DFT-r2SCAN gives the (010) surface of SrCaO4 (C2/m) (7.1 Å film) an ionization potential of 3.8 eV.
DFT (LDA) predicts that a (1 1 0)-oriented tetragonal NbPd surface (P4/mmm) (7.9 Å thick) has a work function of 4.6 eV.
r²SCAN+SOC predicts that hexagonal YScCSe (P6₃mc) has a density of states within about 0.4 eV of the Fermi level of 0.056 states/eV per atom.
DFT-r2SCAN predicts that Zr2Si2TeSe (P4mm) has a lattice constant a of 3.627 Å, a lattice constant c of 9.627 Å, a density of 5.837 g/cm³, a mean distance to the nearest neighbour of 2.734 Å and a mean distance from Se to its 4 nearest neighbours of 2.774 Å.
Experimentally, BaCu3O4 (Cmmm) has a = 5.54, b = 10.97, c = 3.94 Å (diffraction, on the paper's own axes). DFT-r2SCAN predicts that BaCu3O4 (Cmmm) has a lattice constant a of 5.507 Å, a lattice constant b of 10.97 Å, a lattice constant c of 3.954 Å, a density of 5.447 g/cm³, a mean distance to the nearest neighbour of 2.029 Å and a mean distance from Ba to its 8 nearest neighbours of 2.809 Å.
DFT-r2SCAN predicts that Mg2NiS2O2 (Cmmm) has a density of states within about 0.4 eV of the Fermi level of 0.248 states/eV per atom, a spin polarisation near the Fermi level of 29.33 % and a largest spin moment on one atom of 1.072 μB.
DFT-HSE06 predicts that the (110) surface of Y3Au2Zn (P4/mmm) (7.5 Å film) has a work function of 3.4 eV.
PET-MAD-S 1.6 (machine-learned potential) predicts that Ge substituting for Ga in InGaAsSb (Pmn21) (1 in 8) has a substitution energy of 1.0 eV.
In experiments on MgSe (rock salt, Fm-3m), the refractive index is 2.44 (at 589 nm). HSE06+BSE predicts that zinc-blende MgSe (F-43m) has a refractive index at 589 nm with excitons of 2.440.
DFT-PBEsol gives CaSnAs2O8 (C2/m) a theoretical widest gap near the Fermi level of 2.390 eV and a theoretical gap between filled and empty levels of 2.390 eV.
DFT-r2SCAN predicts that a neutral As-on-In antisite (AsIn) in rhombohedral ordered In₀.₂₅Ga₀.₇₅P₀.₇₅As₀.₂₅ (R3m) (32-atom supercell, referenced to the pure elements) has a defect formation energy of 1.6 eV.
PET-OMAD-S (machine-learned potential) gives monoclinic Ba₂SnTe₃ (C2/c) a shear modulus (Hill average) of 15.36 GPa, a Young's modulus (Hill average) of 39.21 GPa, a Poisson's ratio (Hill average) of 0.276, a longitudinal speed of sound in a polycrystal of 3.003 km/s, a transverse speed of sound in a polycrystal of 1.669 km/s and an elastic Debye temperature of 163.2 K.
DFT (LDA) predicts that a (1 1 0)-oriented Heusler YCu₂In surface (6.9 Å thick) has a work function of 3.5 eV.
r²SCAN+rVV10 predicts that a (1 1 1)-oriented cubic Y₂Ni₆B surface (Fm3̄m) (17.8 Å thick) has a theoretical band gap of 0.0 eV.
DFT-r2SCAN predicts that a neutral Zn vacancy defect (VZn) (site 2 of 2) in tetragonal Ca₄Zn₃In (I4/mmm) (32-atom supercell, referenced to the pure elements) has a defect formation energy of 0.9 eV.
DFT-PBEsol gives B on the C site (B_C) in cubic V₃Al₂C (P4₁32) (1/4 substitution) a density of states within about 0.4 eV of the Fermi level of 0.533 states/eV per atom.